Simulation summary

the barium lanthanum niobium oxide Ba2LaNbO6 (Fm-3m) was studied in PBEsol, where its calculated smallest direct gap equals 3.149 eV.
titania (TiO2) (Pnma) was studied in HSEsol, where its calculated smallest direct gap equals 4.854 eV. Experimentally, TiO2 (anatase, I41/amd) has a smallest direct gap of 3.5 eV.
Within HSE06@PBE, cubic zirconium oxide (Fm-3m) is found to have a calculated smallest direct gap of 5.591 eV. In experiments on ZrO2 (monoclinic, P21/c), the smallest direct gap is 5.3 eV (electron energy loss spectroscopy).
Within r2SCAN+D3(BJ)-ATM, TiSe2O6 (P2_1/c) (-1.5% equibiaxial strain in (100)) is found to have a calculated smallest direct gap of 2.845 eV.
Within HSE06@PBE, WMo3S6Se2 (Pmm2) (+2.4% shear strain between [100] and [001]) is found to have a calculated smallest direct gap of 1.768 eV.
Within GW (G0W0 from PBE), the gallium aluminum antimonide GaAlSb2 (R3m) is found to have a calculated smallest direct gap of 0.940 eV.
the strontium aluminum bismuth oxide Sr2AlBiO6 (Fm-3m) was studied in r²SCAN (remark: doubtful), where its calculated smallest direct gap equals 0.808 eV.
Within r²SCAN, silicon dioxide (SiO2) (Cc) (under uniaxial strain of -1.5% in the [100] direction) is found to have a calculated smallest direct gap of 6.257 eV. As measured, unstrained SiO2 (P42/mnm) has an optical gap of 8.75 eV (single crystal, 290 K, optical absorption threshold).
Within HSE06, the scandium yttrium gallium nitride Sc3Y2GaN6 (R3) (same cell size and shape as Sc3In2GaN6) is found to have a calculated smallest direct gap of 4.182 eV.
Ge2Sc2O5 (P-3m1) (same cell size and shape as Ge2Ga2O5) was studied in LDA, where its calculated smallest direct gap equals 0.408 eV.
WSeS (Cm) (-1% biaxial strain in the (001) plane) was studied in GFN1-xTB (tight binding), where its calculated smallest direct gap equals 2.025 eV. Measurements on WSeS (alloy, P63/mmc) find an optical gap of 1.77 eV (1 layer, micro-photoluminescence peak).
Within GW (G0W0 from PBE), the indium aluminum arsenide InAl2As3 (P3m1) (under uniaxial strain of +2.4% in the [0001] direction) is found to have a calculated smallest direct gap of 1.093 eV.
Within PBE+D3(BJ), GeSiAs2Cl2 (C2) (+0.75% equibiaxial strain in (001)) is found to have a calculated smallest direct gap of 1.180 eV.
Sn5Ge3O8 (Cm) was studied in HSE06@PBE, where its calculated smallest direct gap equals 2.458 eV.
InHF2 (P4/mmm) (+1.5% equibiaxial strain in (001)) was studied in HSE06@PBE, where its calculated smallest direct gap equals 3.591 eV.
SnGeO4 (Cmmm) (uniaxial [001] strain of +3%, laterally clamped) was studied in HSEsol, where its calculated smallest direct gap equals 2.255 eV.
Within HSE06@PBE, Bi2Al4O9 (Pbam) (+4.5% shear strain between [001] and [010]) is found to have a calculated smallest direct gap of 3.992 eV.
cubic lead magnesium tungstate (same cell size and shape as Ba2MgWO6) was studied in HSE06, where its calculated smallest direct gap equals 3.686 eV.
Within HSE06, BST50 (BaSrTi2O6) (Pmm2) is found to have a calculated smallest direct gap of 3.599 eV. As measured, BaSrTi2O6 (alloy, Pm-3m) has a smallest direct gap of 3.96 eV (film, optical transmittance).
Pb2Hg2SeTe3 (Pm) was studied in PBEsol, where its calculated smallest direct gap equals 0.256 eV.
Within revTPSS, a two-dimensional crystal of germanium monoselenide (GeSe) (uniaxial strain of +3% parallel to the shortest primitive vector, no Poisson relaxation) is found to have a calculated smallest direct gap of 1.098 eV.
tin tetrafluoride (SnF4) (I4/mmm) (under 2 GPa pressure) was studied in PBE+D3(BJ), where its calculated smallest direct gap equals 3.507 eV.
the titanium hafnium oxide TiHfO4 (Cmmm) was studied in B3PW91, where its calculated smallest direct gap equals 4.038 eV.
Within r²SCAN, the tantalum niobium oxide TaNbO5 (P2/m) is found to have a calculated smallest direct gap of 2.206 eV.